First-principles data

CoAg2Al3 (P3m1), -3% uniaxial strain along [1-100] by DFT-PBE -> unit-cell edge length a 2.836 angstrom, cell parameter along the c axis 12.88 angstrom, crystal density 6.429 g/cm^3, average nearest-neighbor distance ⟨dNN⟩ 2.609 angstrom, minimum distance from Al to its nearest neighbors 2.425 angstrom, largest Al–ligand distance in the first coordination shell 2.942 angstrom
m-zirconium dioxide, +1.6% equibiaxial strain in (100) by DFT-PBE -> unit-cell edge length a 5.131 angstrom, unit-cell edge length b 5.328 angstrom, cell parameter along the c axis 5.466 angstrom, crystal density 5.556 g/cm^3, average nearest-neighbor distance ⟨dNN⟩ 2.100 angstrom, minimum distance from Zr to its nearest neighbors 2.065 angstrom; vs lab value: ZrO2 (monoclinic (baddeleyite), P21/c): a = 5.145, b = 5.208 Å (on the paper's own axes); unstrained ZrO2 (α, P21/c): density 5.68 g/cm³
orthorhombic ordered Mg0.25Cd0.75Se (No. 38) by DFT-PBE -> unit-cell edge length a 4.356 angstrom, unit-cell edge length b 8.699 angstrom, cell parameter along the c axis 12.29 angstrom, crystal density 4.833 g/cm^3, average nearest-neighbor distance ⟨dNN⟩ 2.643 angstrom, minimum distance from Cd to its nearest neighbors 2.672 angstrom
B2 rhodium aluminide (No. 221) by DFT (LDA) -> unit-cell edge length a 2.957 angstrom, crystal density 8.345 g/cm^3, average nearest-neighbor distance ⟨dNN⟩ 2.561 angstrom; vs lab value: a = 2.986 Å (CsCl type), density 8.1 g/cm³ (X-ray)
hexagonal cadmium sulphide (No. 186) by DFT-PBE -> unit-cell edge length a 4.192 angstrom, cell parameter along the c axis 34.20 angstrom, crystal density 4.609 g/cm^3, average nearest-neighbor distance ⟨dNN⟩ 2.566 angstrom, minimum distance from S to its nearest neighbors 2.565 angstrom, largest S–ligand distance in the first coordination shell 2.567 angstrom; vs lab value: CdS (greenockite, hexagonal, P63mc): density 4.82 g/cm³
antifluorite rubidium selenide by DFT-PBE -> unit-cell edge length a 8.121 angstrom, crystal density 3.100 g/cm^3, average nearest-neighbor distance ⟨dNN⟩ 3.516 angstrom, minimum distance from Rb to its nearest neighbors 3.516 angstrom, largest Rb–ligand distance in the first coordination shell 3.516 angstrom; vs lab value: a = 8.019 Å (diffraction), density 3.16 g/cm³ (cubic)
orthorhombic In2Ga3P4As (No. 44), -1.6% equibiaxial strain in (010) by DFT-PBE -> unit-cell edge length a 3.984 angstrom, unit-cell edge length b 4.089 angstrom, cell parameter along the c axis 28.31 angstrom, crystal density 4.592 g/cm^3, average nearest-neighbor distance ⟨dNN⟩ 2.442 angstrom, minimum distance from In to its nearest neighbors 2.523 angstrom
tetragonal bismuth tantalate (No. 141) by DFT-PBEsol -> unit-cell edge length a 7.453 angstrom, cell parameter along the c axis 6.763 angstrom, crystal density 8.026 g/cm^3, average nearest-neighbor distance ⟨dNN⟩ 1.939 angstrom, minimum distance from O to its nearest neighbors 1.855 angstrom, largest O–ligand distance in the first coordination shell 1.855 angstrom; vs lab value: BiTaO4 (phase not stated): density 9.149 g/cm³ (from XRD lattice parameters)
Ba2AgSb (Fm-3m) by DFT-PBEsol -> unit-cell edge length a 8.209 angstrom, crystal density 6.055 g/cm^3, average nearest-neighbor distance ⟨dNN⟩ 3.555 angstrom, minimum distance from Sb to its nearest neighbors 3.555 angstrom, largest Sb–ligand distance in the first coordination shell 3.555 angstrom
orthorhombic PbSrHfSnO6 (No. 47), under 9 GPa pressure by DFT-PBE -> unit-cell edge length a 4.083 angstrom, unit-cell edge length b 5.729 angstrom, cell parameter along the c axis 5.739 angstrom, crystal density 8.509 g/cm^3, average nearest-neighbor distance ⟨dNN⟩ 2.193 angstrom, minimum distance from O to its nearest neighbors 2.019 angstrom
LaMnZn2 (P4/mmm), spins ferromagnetic by DFT-PBEsol -> unit-cell edge length a 3.196 angstrom, cell parameter along the c axis 7.170 angstrom, crystal density 7.358 g/cm^3, average nearest-neighbor distance ⟨dNN⟩ 2.762 angstrom
rock salt scandium bismuthide (No. 225) by DFT-PBE -> unit-cell edge length a 6.033 angstrom, crystal density 7.683 g/cm^3, average nearest-neighbor distance ⟨dNN⟩ 3.016 angstrom; vs lab value: a = 5.954 Å (NaCl type, X-ray diffraction)
monoclinic Y2HfGeO7 (No. 8), under 2.5 GPa pressure by DFT-r2SCAN -> unit-cell edge length a 25.73 angstrom, unit-cell edge length b 3.605 angstrom, cell parameter along the c axis 5.788 angstrom, crystal density 6.716 g/cm^3, average nearest-neighbor distance ⟨dNN⟩ 1.964 angstrom, minimum distance from Ge to its nearest neighbors 1.724 angstrom
eta-AuSn4 (No. 68), -1.2% equibiaxial strain in (100) by DFT-PBE -> unit-cell edge length a 6.771 angstrom, unit-cell edge length b 11.84 angstrom, cell parameter along the c axis 6.486 angstrom, crystal density 8.581 g/cm^3, average nearest-neighbor distance ⟨dNN⟩ 2.895 angstrom, minimum distance from Sn to its nearest neighbors 2.895 angstrom; vs lab value: AuSn4 (Ccce): a = 6.547, b = 11.757, c = 6.496 Å (X-ray diffraction, on the paper's own axes); unstrained AuSn4 (η, PtSn4 type, Aea2): density 9.2 g/cm³
monoclinic In5AlN3As3 (No. 8), uniaxial strain ε = +0.75% along [010] by DFT-PBE -> unit-cell edge length a 14.72 angstrom, unit-cell edge length b 3.943 angstrom, cell parameter along the c axis 8.874 angstrom, crystal density 5.786 g/cm^3, average nearest-neighbor distance ⟨dNN⟩ 2.232 angstrom, minimum distance from Al to its nearest neighbors 1.898 angstrom
IrCu2Al6 (P2/m), at 12 GPa by DFT-r2SCAN -> unit-cell edge length a 4.930 angstrom, unit-cell edge length b 4.080 angstrom, cell parameter along the c axis 6.730 angstrom, crystal density 5.919 g/cm^3, average nearest-neighbor distance ⟨dNN⟩ 2.429 angstrom, minimum distance from Al to its nearest neighbors 2.395 angstrom
KScTi2O6 (I-42m) by DFT-PBEsol -> unit-cell edge length a 5.286 angstrom, cell parameter along the c axis 7.800 angstrom, crystal density 4.202 g/cm^3, average nearest-neighbor distance ⟨dNN⟩ 2.040 angstrom
FeBiI (Pmn21), -0.75% uniaxial strain along [001] by DFT-PBEsol -> unit-cell edge length a 3.744 angstrom, unit-cell edge length b 5.847 angstrom, cell parameter along the c axis 6.469 angstrom, crystal density 9.185 g/cm^3, average nearest-neighbor distance ⟨dNN⟩ 2.606 angstrom, minimum distance from Bi to its nearest neighbors 2.606 angstrom
rhombohedral Cu3Zn2 (No. 166), +1.5% equibiaxial strain in (0001) by DFT-PBE -> unit-cell edge length a 2.681 angstrom, cell parameter along the c axis 31.86 angstrom, crystal density 8.070 g/cm^3, average nearest-neighbor distance ⟨dNN⟩ 2.581 angstrom, minimum distance from Cu to its nearest neighbors 2.555 angstrom, largest Cu–ligand distance in the first coordination shell 2.681 angstrom
trigonal GaAlBN3 (No. 156) by DFT-PBE -> unit-cell edge length a 2.993 angstrom, cell parameter along the c axis 14.67 angstrom, crystal density 4.365 g/cm^3, average nearest-neighbor distance ⟨dNN⟩ 1.742 angstrom
beta-NbNO by DFT-PBEsol -> unit-cell edge length a 4.953 angstrom, unit-cell edge length b 5.016 angstrom, cell parameter along the c axis 5.170 angstrom, crystal density 6.455 g/cm^3, average nearest-neighbor distance ⟨dNN⟩ 2.003 angstrom, β (conventional cell) 100.0 °; vs lab value: a = 4.97, b = 5.033, c = 5.193 Å (298 K, X-ray diffraction, on the paper's own axes)
SnGeSe4 (P-3m1) by rVV10 -> unit-cell edge length a 3.837 angstrom, cell parameter along the c axis 11.84 angstrom, crystal density 5.578 g/cm^3, average nearest-neighbor distance ⟨dNN⟩ 2.718 angstrom
Pb2SnTiO6 (R3m) by DFT-r2SCAN -> unit-cell edge length a 5.687 angstrom, cell parameter along the c axis 14.02 angstrom, crystal density 8.586 g/cm^3, average nearest-neighbor distance ⟨dNN⟩ 2.079 angstrom
SnGeSi4 (P3m1), +1.5% uniaxial strain along [1-100] by DFT-PBE -> unit-cell edge length a 4.079 angstrom, cell parameter along the c axis 9.894 angstrom, crystal density 3.570 g/cm^3, average nearest-neighbor distance ⟨dNN⟩ 2.427 angstrom, minimum distance from Sn to its nearest neighbors 2.540 angstrom, largest Sn–ligand distance in the first coordination shell 2.625 angstrom